monoclinic BaAu$_{2}$SnTe$_{2}$Se$_{2}$ (C2, no. 5) by r2SCAN meta-GGA → hole eff. mass (directional harmonic avg.) 0.533 m_0
monoclinic W$_{2}$Ru$_{2}$CN (Pm, no. 6) by vdW-DF-cx → calculated energy gap 0.0 eV
In6N2P2SbAs (P1) by DFT-LDA (remark: doubtful: it includes the strain energy of another functional's geometry) → ΔE$_{mix}$ vs. Cm In$_{3}$NPAs and Cm In$_{3}$NPSb 5.372 meV/atom
Mg5VO6 (C2/m) by MACE-MPA-0 (machine-learned potential) → volume per atom 10 Å³ per atom
tetragonal InGa$_{2}$ (I4/mmm, no. 139), fixed InSn$_{2}$ cell by r2SCAN meta-GGA (remark: doubtful) → DOS near E$_{F}$ (about ±0.2 eV) 0.551 states/eV per atom, mean Fermi speed 8.813 10⁵ m/s
tetragonal KHg$_{2}$GaSe$_{4}$ (I$\bar{4}$, no. 82) by DFT (PBEsol) → highest zone-center phonon frequency of the computed cell 225.4 1/cm
rhombohedral BaSrS$_{2}$O$_{8}$ (R$\bar{3}$, no. 148), at a pressure of 15 GPa by DFT (PBEsol) → volume per atom 12 Å³ per atom
trigonal SnWSSe$_{3}$ (P3m1, no. 156) by SCAN → DOS near E$_{F}$ (about ±0.2 eV) 0.104 states/eV per atom
cubic PtAg$_{3}$ (Pm$\bar{3}$m, no. 221), uniaxially strained by -1% along [001] by MACE-MPA-0 (machine-learned potential) → ΔE vs. the undeformed cell 0.338 meV/atom, axial stress under uniaxial loading (tensile positive) -0.611 GPa
NbW2 (Fd-3m) by DFT (PBEsol) → average distance an electron travels between collisions at 300 K 1.587 nm
tetragonal ScTiCu$_{4}$In$_{2}$ (P4/mmm, no. 123) by DFT (PBEsol) → DOS near E$_{F}$ (about ±0.2 eV) 0.311 states/eV per atom, polycrystalline shear modulus in the Voigt-Reuss-Hill approximation 56.32 GPa, VRH Young's modulus 146.7 GPa, second-order elastic constant C$_{11}$ 222.9 GPa, second-order elastic constant C$_{12}$ 42.25 GPa, second-order elastic constant C$_{13}$ 104.0 GPa
RuGa2 (Fddd), +1.5% biaxial strain in the (001) plane by r2SCAN meta-GGA → unit-cell parameter a 4.799 Å, unit-cell parameter b 8.312 Å, lattice parameter c 8.604 Å, crystal density 9.310 g/cm^3, average nearest-neighbor distance 2.550 Å, minimum first-shell coordination distance d$_{min}$ of Ga 2.550 Å; vs experiment: RuGa2 (orthorhombic TiSi2 type, Fddd): a = 8.19, c = 8.712 Å (ceramic, powder XRD, on the paper's own axes)
tetragonal Be$_{2}$Zn$_{3}$S$_{4}$Se (I$\bar{4}$m2, no. 119), [100], [001] shear strain component = +2.4% by r2SCAN meta-GGA → softest optical mode frequency at q = 0 (negative if unstable) 73.96 1/cm, relative permittivity ε$_{r}$ (electronic contribution, averaged over directions) 5.375, long-wavelength refractive index n$_{∞}$ averaged over polarisation directions 2.318
orthorhombic W$_{2}$PtAg (Amm2, no. 38) by DFT (PBEsol) → ΔE$_{f}$ 0.3 eV per atom
tetragonal Co$_{3}$Al$_{2}$Si (P4/mmm, no. 123) by DFT (PBEsol) → DOS near E$_{F}$ (about ±0.2 eV) 0.490 states/eV per atom, spin polarization around the Fermi energy 24.17 %, polycrystalline shear modulus in the Voigt-Reuss-Hill approximation 106.2 GPa, VRH Young's modulus 271.5 GPa, second-order elastic constant C$_{11}$ 303.9 GPa, second-order elastic constant C$_{12}$ 159.0 GPa
SnVSe2Te2 (P3m1) by LDA+SOC → DOS near E$_{F}$ (about ±0.2 eV) 0.632 states/eV per atom, largest atomic spin magnetic moment 0.720 Bohr magnetons, magnitude of the largest atomic orbital magnetic moment 0.010 Bohr magnetons